DFT results

compound, lab value, functional, remark, highest phonon wavenumber at q = 0 (without LO–TO splitting) [cm-1]
rock-salt ILi, "ILi (Fm-3m): highest zone-centre phonon 144 cm⁻¹ (film, far-infrared transmission)", vdW-DF3-opt2, without LO-TO splitting, 151